DFT results

O8SiZr3 [P-43m], uniaxial [110] strain of +1.2%; DFT-PBEsol; computed minimum direct band gap 3.888 eV
ordered Ga0.5Al0.5N [P3m1], biaxially strained by -3% in the (0001) plane; HSE06@PBE; computed minimum direct band gap 3.958 eV
ordered Si0.125Ge0.875 [Pmm2]; GFN1-xTB (tight binding) (remark: doubtful: the gap is so narrow that the bands may be crossed or inverted); computed minimum direct band gap 0.097 eV
ScN (scandium(III) nitride) [P6_3mc], using the InN cell parameters; B3LYP; computed minimum direct band gap 4.532 eV [measured: unstrained ScN (rock-salt, Fm-3m): smallest direct gap = 2.1 eV]
Cl2OSr2 [Cmmm], at 3 GPa; HSE06@PBE; computed minimum direct band gap 5.441 eV
zinc-blende Si0.5Ge0.5 [F-43m]; DFT-PBEsol; computed minimum direct band gap 1.576 eV
t-zirconium(IV) oxide; B3LYP; computed minimum direct band gap 6.066 eV [measured: ZrO2 (tetragonal, P42/nmc): smallest direct gap = 5.87 eV (film, nanostructure, 5 nm layers in Al2O3 nanolaminate, Al2O3 absorption subtracted, optical transmission and reflection)]
C4Si3Ti [P3m1], uniaxial [11-20] strain of -4.5%; GW (G0W0 from PBE); computed minimum direct band gap 1.581 eV
ordered Hf0.75Ti0.25O2 [C222]; DFT-HSE06; computed minimum direct band gap 4.673 eV
WTe2 (tungsten(IV) telluride), 2D slab; HSE06@PBE; computed minimum direct band gap 1.694 eV
rock-salt KCl [Fm-3m]; HSE06@PBE; computed minimum direct band gap 6.329 eV [measured: band gap = 8.5 eV]
SbTaF8 [P2/m]; PBE0@PBE; computed minimum direct band gap 4.945 eV
ordered W0.75Mo0.25S2 [Pmm2], biaxially strained by -1.2% in the (010) plane; HSE06@PBE; computed minimum direct band gap 1.860 eV [measured: W0.75Mo0.25S2 (alloy, P63/mmc): optical gap = 1.9 eV (1 layer, reflectance contrast at room temperature)]
O8Si3Zr [Fmm2]; PBE0@PBE; computed minimum direct band gap 7.306 eV
ordered Sc0.5Al0.5N [P4/mmm], biaxially strained by -1.2% in the (100) plane; DFT-HSE06; computed minimum direct band gap 1.715 eV
Al2S2Te [I4_1md]; HSE06@PBE; computed minimum direct band gap 3.682 eV
CsSrF3 [Pm-3m]; PBE+D3(BJ); computed minimum direct band gap 6.500 eV
O3RuTi [R3c], at 10 GPa; DFT-PBEsol; computed minimum direct band gap 0.297 eV
HfS2 (hafnium(IV) sulfide), 2D slab, -1.5% in-plane biaxial strain; HSE06@PBE; computed minimum direct band gap 3.145 eV
HfSiO4 (hafnium(IV) silicate) [P-6m2], biaxially strained by -1.5% in the (0001) plane; HSE06@PBE; computed minimum direct band gap 6.308 eV
Cl2Li5PS4 [Amm2]; DFT-HSE06; computed minimum direct band gap 4.042 eV
ClFK2 [P4/mmm]; DFT-HSE06; computed minimum direct band gap 6.964 eV
cubic perovskite lead(II) titanate, initial space group: Pm-3m; DFT-HSE06; computed minimum direct band gap 2.778 eV
BIn2N4Sc [C2/m]; DFT-PBEsol; computed minimum direct band gap 0.393 eV